DFT results

Within HSE06@PBE, Cs2SnGeI6 (space group P4/m) is found to have a calculated band gap of 0.66 eV. As measured, Cs2SnGeI6 (alloy, R3m) has a band gap of 1.5 eV (film, optical absorption).
Ni2CoFe2 (space group R-3m, No. 166) (-1.5% biaxial strain in the (0001) plane) was studied in DFT (PBEsol), where its net magnetization equals 1.51 Bohr magnetons per atom.
Pb4SSe3 (space group Pmm2, No. 25) was studied in DFT-LDA (remark: doubtful), where its bulk elastic modulus equals 61 GPa.
Within DFT (PBEsol), CsCl-type SiCo is found to have a unit cell dimension a of 2.753 Å, a calculated density of 6.926 g cm⁻³ and an avg. NN distance rNN of 2.384 Å. In experiments on SiCo (cubic, P213), the density is 6.65 g/cm³.
ReAuO4 (space group I41/a, No. 88) (on the lattice of AgReO4) was studied in DFT (PBEsol) (remark: doubtful), where its hole eff. mass (directional harmonic avg.) equals 1.481 m₀.
Cd2As3I (space group C2/c) (+1.5% biaxial strain in the (001) plane) was studied in PET-OMat-S (machine-learned potential), where its E_strain equals 2.709 meV per atom and its avg. in-plane stress (+ = tension) equals 1.014 GPa.
eta2-AlCu (space group C2/m) (started as P-1) was studied in MACE-MPA-0 (machine-learned potential), where its volume per atom equals 14.0 Å^3/atom. When it is measured, the volume is 14.03 Å³/atom (diffraction).
Within DFT (PBEsol), AlScO3 (space group C2/m, No. 12) (-2.25% uniaxial strain along [100], other dimensions held) is found to have a calculated minimum direct band gap of 4.451 eV.
CaLi2GeO4 (space group I-42m, No. 121) (-1.5% biaxial strain in the (001) plane, other dimensions held) was studied in HSE06@PBE, where its calculated band gap equals 6.32 eV.
NbZrCN (space group P4/mmm, No. 123) (+3.6% biaxial strain in the (001) plane) was studied in DFT (PBEsol), where its frequency of the lowest Γ-point optical mode (negative values denote imaginary frequencies) equals 182.6 cm-1.
Within PW91, α-Ta2C (space group P-3m1) (+2% biaxial strain in the (0001) plane) is found to have a DOS near EF (about ±0.2 eV) of 0.257 states/eV per atom, a mean Fermi speed of 3.970 10⁵ m/s, an E_strain of 18.18 meV per atom and an avg. in-plane stress (+ = tension) of 10.01 GPa.
AlGa2Sb3 (space group P3m1, No. 156) was studied in GW (G₀W₀@LDA), where its calculated band gap equals 0.86 eV.
Al2PtCo (space group P4/mmm, No. 123) was studied in LDA (VWN), where its DOS near EF (about ±0.2 eV) equals 0.471 states/eV per atom, its mean Fermi speed equals 4.938 10⁵ m/s, its spin polarisation in the vicinity of the Fermi level equals -0.31 % and its maximum atom-resolved spin moment equals 0.635 μB.
AlCuGd (space group P63/mmc, No. 194) was studied in PET-OMat-S (machine-learned potential), where its shear modulus (VRH average) equals 31.73 GPa, its Young's modulus E in the Hill approximation equals 82.41 GPa, its polycrystalline Poisson's ratio ν (Hill average) equals 0.299, its polycrystalline longitudinal elastic wave velocity vl equals 4.047 km s⁻¹, its transverse acoustic velocity vT in polycrystalline form equals 2.168 km s⁻¹ and its Debye temperature from elastic constants equals 264.2 K.
MoCrC2 (space group P63/mmc) (-3% biaxial strain in the (0001) plane) was studied in r2SCAN meta-GGA (remark: doubtful: the average over energy may be far from the value at the Fermi level itself, and can even change the other way), where its DOS near EF (about ±0.2 eV) equals 0.294 states/eV per atom.
Within DFT (PBE), W2NbTaSe8 (space group P-6m2, No. 187) (-0.5% uniaxial strain along [11-20]) is found to have a DOS near EF (about ±0.4 eV) of 0.367 states/eV per atom.